DFT results

We ran r2SCAN+rVV10 on Te17Se12 in P1 and found that its formation energy is 0.10 eV/atom.

We ran r2SCAN+rVV10 on the (421) facet of Li₄In₆Se₁₁ in C2, monoclinic and found that its surface energy is 0.59 J/m2.

We ran r2SCAN+rVV10 on the neutral silver vacancy (Vac_Ag) in Rb₂AgVSe₄ in Fddd, orthorhombic and found that its change of the net moment by a vacancy is 0.00 μB.

When GeSiO4 in C2 is calculated with hybrid DFT (HSE06), the calculated band gap is 6.18 eV.

We ran DFT (r2SCAN) on the (103) facet of cupromolybdite (Cu₃Mo₂O₉) and found that its surface energy is 0.38 J/m2.

We ran r2SCAN+rVV10 on Sc₂CrMo₂O₁₂ in Fmm2, orthorhombic and found that its formation energy is -2.52 eV/atom.

We ran derived from HSE06, and from the study of doping limits (r2SCAN+rVV10, against HSE06's band edges) on CuGa₅S₈ in P4̄2m, tetragonal and found that its span between the two doping limits is 1.12 eV.

When AgCrO₄ in Pnma, orthorhombic is calculated with r2SCAN+U, the largest atomic moment is 0.24 μB, the magnetisation is 0.00 T and the lead of parallel spins over the best other order is -10 meV per magnetic atom.

We ran r2SCAN+U on ScMoO₃ in R3c, rhombohedral and found that its formation energy is -2.91 eV/atom.

We ran r2SCANh on PbCu₁₆Cd₈Si₇Te₈S₂₄ in Cm, monoclinic and found that its density is 4.97 g/cm³ and its energy above competing phases is 76 meV/atom.

We ran PET-MAD on the (211) facet of YRu₄Ge₂ in P4₂/mnm, tetragonal and found that its adsorption energy of whole N2 by a learned potential, which relaxed the structures is -1.08 eV.

When the (012) facet of SrLaMgTaO₆ in P2₁, monoclinic is calculated with DFT (r2SCAN), the surface energy is 1.47 J/m2.

When Sr₂AlSi₂O₆N in P4̄2₁m, tetragonal is calculated with an estimate of Ce³⁺'s light (PBEsol ΔSCF and a learned potential's force constants, scaled to measurement), the estimated energy of Ce³⁺'s 5d-4f emission is 3.62 eV.

When CoGe₂O₆ in P4₂/mnm, tetragonal is calculated with DFT (r2SCAN), the bulk modulus is 258 GPa.

We ran DFT (LDA) on the (101̄0) facet of CoIr₂ in P6₃/mmc, hexagonal and found that its surface energy is 2.97 J/m2.

We ran the study of doping limits (r2SCAN, against HSE06's band edges) on TiB2O5 in P21/c and found that its p-type doping limit above the valence-band top is 1.43 eV and its n-type doping limit below the conduction-band bottom is -0.81 eV.

We ran DFT (r2SCAN) on the (102) facet of ThNH in P4/nmm, tetragonal and found that its surface energy is 0.94 J/m2.

When TiWCo₆ in P4/mmm, tetragonal is calculated with DFT (r2SCAN), the shear modulus is 104 GPa and the Young's modulus is 273 GPa.

When NiZnAs in F4̄3m, cubic is calculated with DFT (r2SCAN), the shear modulus is 31 GPa and the Young's modulus is 87 GPa.

When rhombohedral Sb₂Te₃ in R3̄m, rhombohedral is calculated with hybrid DFT (HSE06), the calculated least direct gap is 0.48 eV.

We ran hybrid DFT (HSE06) on Ag5Pd2In5(SO4)12 in P2/m (remark: the magnetic order is undecided) and found that its net magnetic moment is 0.00 μB/atom.

We ran hybrid DFT (HSE06) on Y₂O₂Se in P3̄m1, trigonal and found that its calculated least direct gap is 3.43 eV and its calculated band gap with spin-orbit coupling is 3.05 eV.

When BaCeO3 in Pnma is calculated with DFT (r2SCAN), the shear modulus is 51 GPa and the Young's modulus is 133 GPa.

We ran DFT (r2SCAN) on Sc2Hf8Sn2N9 in P4/mmm and found that its bulk modulus is 188 GPa.